DFT results

When trigonal lithium metagallate (LiGaO2) in No. 154 is calculated with r²SCAN, the mean atomic volume is 10.4 Å³ per atom. Measurements on LiGaO2 (Pna21) find a volume of 10.75 Å³/atom (diffraction).
We ran HSE on tetragonal osmium sesquisilicide (Os2Si3) in No. 116 and found that its calculated electronic band gap is 1.27 eV. As measured, Os2Si3 (orthorhombic, Pbcn) has a band gap of 2.3 eV.